{"compound": "As2S3", "space_group": "Pnma", "experiment": "As2S3 (P21/c): volume = 23.38 Å³/atom (diffraction)", "method": "PET-OMat-S+D3(BJ) (machine-learned potential)", "mean atomic volume [A^3/atom]": 21.0}
{"compound": "orthorhombic HfTi2Zr6Ag3", "space_group": "#65", "method": "DFT-r2SCAN", "mean atomic volume [A^3/atom]": 20.5}
{"compound": "rhombohedral NaBe4As3", "space_group": "#166", "method": "r2SCANh", "mean atomic volume [A^3/atom]": 15.9}
{"compound": "tetragonal ZrSiO4", "space_group": "#125", "experiment": "ZrSiO4 (I41/amd): volume = 10.95 Å³/atom (diffraction)", "method": "rigid-ion Morse (force field)", "mean atomic volume [A^3/atom]": 9.9}